First-principles data

- rhombohedral Al8 Mg3 S10 Sc2 Te8 (space group R-3m): DFT-r2SCAN calculated band-gap energy 2.56 eV
- monoclinic Cd3 Cs2 O1 S3 (space group C2): r2SCANh calculated band-gap energy 2.84 eV
- tetragonal ordered In0.5Ga0.5N (space group P-4m2): DFT-HSE06 calculated band-gap energy 1.08 eV; vs lab value: In0.5Ga0.5N (alloy, wurtzite, P63mc): band gap = 1.75 eV (film, 295 K, optical absorption)
- monoclinic Ag3 Cs6 Sb1 Ta2 Te12 (space group Cc): DFT-HSE06 calculated band-gap energy 1.98 eV